{"compound": "Ge2Sc2Te5", "space_group": "No. 8", "method": "MACE-MPA-0 (machine-learned potential)", "bulk modulus K [GPa]": 30}
{"compound": "Fe2IrPd", "space_group": "No. 123", "system": "biaxially strained by +0.8% in the (001) plane", "method": "revPBE", "net magnetization [μB per atom]": 0.00}
{"compound": "Hf3Mo2WC3N3", "space_group": "P31m", "system": "-1% biaxial strain in the (0001) plane", "method": "MACE-MPA-0 (machine-learned potential)", "volume per atom [Å^3/atom]": 11.1}
{"compound": "Al4PS3Sb", "space_group": "No. 187", "method": "PET-OMAD-S (machine-learned potential)", "volume per atom [Å^3/atom]": 20.4}
{"compound": "K2PtBr6", "space_group": "Fm-3m", "system": "at 2 GPa", "method": "HSE06@PBE", "computed min. direct gap [eV]": 1.675}
{"compound": "Pb2ZrSnO6", "space_group": "P4/mmm", "method": "PBE", "heat of formation [eV per atom]": -1.93}
{"compound": "In2O3", "space_group": "No. 148", "method": "PBEsol", "computed band gap [eV]": 1.14, "expt.": "In2O3 (bixbyite, Ia-3): band gap = 2.9 eV"}
{"compound": "PbS5Sn4", "space_group": "No. 139", "system": "biaxially strained by -0.75% in the (001) plane", "method": "r2SCAN", "volume per atom [Å^3/atom]": 24.5}
{"compound": "GeS", "space_group": "Cmcm", "method": "rev-vdW-DF2", "mass density [g/cm³]": 4.310, "mean nearest-neighbor separation [Å]": 2.387, "lattice parameter along the a axis [Å]": 3.865, "b-axis lattice constant [Å]": 10.80, "unit-cell edge length c [Å]": 3.865, "average S-site bond length (5 nearest neighbors) [Å]": 2.666, "expt.": "GeS (amorphous): density = 3.31 g/cm³ (freshly precipitated powder)"}
{"compound": "HfO8Ti2Zr", "space_group": "No. 25", "method": "PBE+D3(BJ)", "lattice parameter along the a axis [Å]": 3.470, "b-axis lattice constant [Å]": 3.510, "unit-cell edge length c [Å]": 10.36, "mass density [g/cm³]": 6.495, "mean nearest-neighbor separation [Å]": 1.984}
{"compound": "Ga3LuO6", "space_group": "No. 8", "method": "PBEsol", "remark": "doubtful: it relaxed to a cell whose proportions differ from the given one's by over 8%", "harmonic mean of the directional hole effective masses [m_e]": 0.804, "shear modulus (VRH average) [GPa]": 68.70, "VRH-averaged elastic modulus E [GPa]": 176.9, "VRH Poisson's ratio": 0.288, "polycrystalline P-wave velocity [km s⁻¹]": 5.908}
{"compound": "CoFeSi4", "space_group": "No. 74", "method": "PBE", "bulk modulus K [GPa]": 177}
{"compound": "AgF4Li3", "space_group": "No. 166", "method": "SevenNet-l3i5+D3(BJ) (machine-learned potential)", "shear modulus (VRH average) [GPa]": 21.30, "VRH-averaged elastic modulus E [GPa]": 58.34, "elastic tensor component C11 [GPa]": 122.8, "elastic tensor component C12 [GPa]": 49.39, "elastic tensor component C13 [GPa]": 43.95, "elastic tensor component C33 [GPa]": 154.0}
{"compound": "BiSn", "space_group": "No. 225", "system": "uniaxial strain ∥ [110]: +2%", "method": "revTPSS", "computed band gap [eV]": 0.00}
{"compound": "Hg2ZnS3", "space_group": "C2", "method": "PBE+D3(BJ)", "mass density [g/cm³]": 7.126, "mean nearest-neighbor separation [Å]": 2.378, "lattice parameter along the a axis [Å]": 6.519, "b-axis lattice constant [Å]": 4.304, "unit-cell edge length c [Å]": 9.376, "β angle of the conventional unit cell [deg]": 94.56}
{"compound": "BiO2SbTe2", "space_group": "No. 65", "system": "external pressure of 3 GPa", "method": "optB88-vdW", "volume per atom [Å^3/atom]": 24.3}
{"compound": "AlBP2", "space_group": "No. 164", "method": "PBE+D3(BJ)", "volume per atom [Å^3/atom]": 14.2}
{"compound": "InGaAsSb", "space_group": "Pmm2", "method": "PBE", "lattice parameter along the a axis [Å]": 4.359, "b-axis lattice constant [Å]": 4.388, "unit-cell edge length c [Å]": 6.214, "mass density [g/cm³]": 5.327, "mean nearest-neighbor separation [Å]": 2.625, "minimum first-shell distance around Ga [Å]": 2.571}
{"compound": "Si2Sn", "space_group": "No. 191", "method": "PBEsol", "mass density [g/cm³]": 4.956, "mean nearest-neighbor separation [Å]": 2.638, "lattice parameter along the a axis [Å]": 4.174, "unit-cell edge length c [Å]": 3.883, "minimum Sn–neighbor distance d_min [Å]": 3.095}
{"compound": "AlCu2GaO4", "space_group": "No. 164", "system": "biaxially strained by -1.2% in the (0001) plane", "method": "PBE", "computed band gap [eV]": 1.40, "expt.": "unstrained CuAl0.5Ga0.5O2 (alloy, R-3m): band gap = 2.84 eV (optical absorption)"}
{"compound": "Ge5Sn3", "space_group": "No. 156", "system": "biaxially strained by -1% in the (0001) plane", "method": "PET-OMat-S (machine-learned potential)", "volume per atom [Å^3/atom]": 28.1}
{"compound": "Co2Mn3Ni7", "space_group": "No. 10", "system": "biaxially strained by -0.8% in the (001) plane", "method": "MACE-MPA-0 (machine-learned potential)", "volume per atom [Å^3/atom]": 11.3}
{"compound": "L12 Pt3Zn", "method": "PBE", "remark": "without LO-TO splitting", "highest phonon wavenumber at q = 0 (without LO–TO splitting) [1/cm]": 192}
{"compound": "Ge3Si7", "space_group": "No. 160", "method": "GFN1-xTB (tight binding)", "vt (polycrystal) [km s⁻¹]": 3.759, "Debye temperature from elastic constants [K]": 440.8}
{"compound": "Au3Cu3Sn2", "space_group": "No. 187", "system": "biaxially strained by +2% in the (0001) plane", "method": "LDA", "D(E) averaged from about 0.2 eV below to about 0.2 eV above EF [states/eV per atom]": 0.288}
{"compound": "HfZr3O8", "space_group": "P-4m2", "system": "-4.5% biaxial strain in the (001) plane", "method": "PBE", "remark": "doubtful", "electron band mass [m_e]": 1.87}
{"compound": "K2AuBiI6", "space_group": "Fm-3m", "method": "PBEsol", "mass density [g/cm³]": 4.960, "mean nearest-neighbor separation [Å]": 3.162, "lattice parameter along the a axis [Å]": 11.86, "average Au-site bond length (6 nearest neighbors) [Å]": 2.884}
{"compound": "Co4Cu", "space_group": "No. 8", "method": "SevenNet-0 (machine-learned potential)", "shear modulus (VRH average) [GPa]": 48.81, "VRH-averaged elastic modulus E [GPa]": 132.6, "VRH Poisson's ratio": 0.358, "polycrystalline P-wave velocity [km s⁻¹]": 4.977, "vt (polycrystal) [km s⁻¹]": 2.339, "Debye temperature from elastic constants [K]": 351.0}
{"compound": "hexagonal FeGe", "system": "without spin polarization", "method": "PBEsol", "remark": "doubtful", "D(E) averaged from about 0.4 eV below to about 0.4 eV above EF [states/eV per atom]": 1.572}
{"compound": "Ge2Si3Sn", "space_group": "No. 156", "system": "biaxially strained by +1% in the (0001) plane", "method": "B3LYP", "computed band gap [eV]": 1.29}
{"compound": "Al2Ga3InP6", "space_group": "No. 6", "method": "PBEsol", "harmonic mean of the directional hole effective masses [m_e]": 0.262}
{"compound": "Cu2S3SeSnZn", "space_group": "No. 5", "method": "PBEsol", "volume per atom [Å^3/atom]": 20.2}